Calculated properties

Q: What does PBEsol give for Cd2Zn6S5Se3 (P3m1, No. 156) (biaxially strained by +1.5% in the (11-20) plane)?
A: The hole mass (harmonic mean over directions) is 0.345 m_e, the energy relative to the unstrained cell is 3.305 meV/atom and the mean in-plane stress, positive in tension is 1.747 GPa.

Task: estimate the PBEsol result for cubic calcium ruthenium trioxide (Pm-3m, No. 221) (keeping the SrRuO3 lattice).
Answer: density of states within about 0.2 eV of the Fermi level 0.481 states/eV per atom, spin polarisation near the Fermi level 2.72 % and largest spin moment on one atom 1.273 μB

Q: What does mBJ give for InAlSb2 (P-4m2) (+1% uniaxial strain along [100])?
A: The hole mass (harmonic mean over directions) is 0.162 m_e.

Q: What does GFN1-xTB (tight binding) give for Ti4CN3 (Cmmm, No. 65) (biaxially strained by -0.5% in the (100) plane)?
A: The energy relative to the unstrained cell is 0.444 meV/atom and the mean in-plane stress, positive in tension is -2.115 GPa.

Q: What does PBEsol give for Ru3Pt (Imm2, No. 44) (biaxially strained by +2.25% in the (001) plane)?
A: The density of states within about 0.2 eV of the Fermi level is 1.146 states/eV per atom, the mean Fermi velocity is 3.788 10⁵ m/s, the energy relative to the unstrained cell is 26.38 meV/atom and the mean in-plane stress, positive in tension is 13.06 GPa.

Q: What does PBEsol give for HfGeSiO6 (P2, No. 3)?
A: The electron effective mass is 0.64 electron masses.

Q: What does r2SCAN+rVV10 give for Bi3SbSeTe5 (Pm, No. 6) (uniaxial [100] strain of -2.4%)?
A: The theoretical smallest direct gap is 0.383 eV.

Q: What does SevenNet-l3i5 (machine-learned potential) give for MnCoPd3Pt3 (Pmm2, No. 25)?
A: The volume is 15.0 Å³ per atom.

Q: What does r2SCAN+D3(BJ) give for LiAsSe2 (C2/m)?
A: The electron effective mass is 0.41 electron masses.

Task: estimate the PET-MAD-S 1.6 (machine-learned potential) result for Na2Zr3Cl8 (R3m, No. 160).
Answer: elastic constant C44 7.48 GPa, Poisson's ratio (Hill average) 0.317, longitudinal speed of sound in a polycrystal 4.007 km/s, transverse speed of sound in a polycrystal 2.073 km/s and elastic Debye temperature 239.9 K

Q: What does GW (G0W0 from PBE) give for InY2AlN4 (P-4m2, No. 115)?
A: The theoretical smallest direct gap is 1.493 eV.

Task: estimate the r²SCAN result for K2Ag2SeTe (P4mm, No. 99) (uniaxial [001] strain of +2.4%).
Answer: volume 28.4 Å³ per atom

In experiments on NbN (Fm-3m), the volume is 10.50 Å³/atom (diffraction).
Q: What does revPBE give for zinc-blende niobium(III) nitride?
A: The volume is 13.7 Å³ per atom.

Q: What does SevenNet-0 (machine-learned potential) give for ordered Mg0.4Zn0.6O (R3m, No. 160) (P = 6 GPa)?
A: The volume is 11.8 Å³ per atom.

Q: What does PET-OMat-S (machine-learned potential) give for HgZn5Te6 (Pm) (remark: without LO-TO splitting)?
A: The highest zone-center phonon is 176 cm⁻¹.

Q: What does PBE+D3(BJ) give for Hf2VSnSe8 (P-3m1, No. 164) (shear strain of +1.5% between the [11-20] and [1-100] directions)?
A: The density of states within about 0.4 eV of the Fermi level is 0.310 states/eV per atom, the spin polarisation near the Fermi level is 57.80 %, the largest spin moment on one atom is 1.354 μB, the energy relative to the unstrained cell is 0.592 meV/atom and the shear stress is 0.576 GPa.

Task: estimate the PBEsol result for W6Mo (Fmmm) (+1.5% uniaxial strain along [010]).
Answer: lattice constant a 3.139 Å, lattice constant b 4.516 Å, lattice constant c 31.06 Å, density 18.09 g/cm³, mean distance to the nearest neighbour 2.715 Å and shortest distance from W to its first shell of neighbours 2.708 Å

Q: What does optB88-vdW give for Pd4AuAgSn4 (Pm, No. 6) (shear strain of +1.5% between the [100] and [010] directions)?
A: The density of states within about 0.2 eV of the Fermi level is 0.341 states/eV per atom.

Q: What does PET-MAD-S 1.6 (machine-learned potential) give for CrMoN2 (P-3m1, No. 164)?
A: The volume is 9.0 Å³ per atom.

Q: What does PBEsol give for TiSn3O8 (I-42m, No. 121)?
A: The static dielectric constant is 122.5.

Task: estimate the r²SCAN result for NbWSi4 (Amm2, No. 38) (biaxially strained by +1.2% in the (010) plane).
Answer: longest distance from Si to its first shell of neighbours 3.275 Å and strain normal to the (010) plane -0.932 %

Q: What does PBE give for HfTi2Ta3N6 (Pmm2) (-0.75% uniaxial strain along [001])?
A: The density of states within about 0.4 eV of the Fermi level is 0.418 states/eV per atom, the energy relative to the unstrained cell is 0.606 meV/atom and the uniaxial stress, positive in tension is -2.406 GPa.

Q: What does PBE give for a sheet of WMoS4 (+1% biaxial strain in its plane)?
A: The lowest optical phonon at the zone centre (negative if imaginary) is 138.8 cm⁻¹.

Task: estimate the rev-vdW-DF2 result for PbTi2SnS6 (P4/mmm).
Answer: theoretical band gap 0.00 eV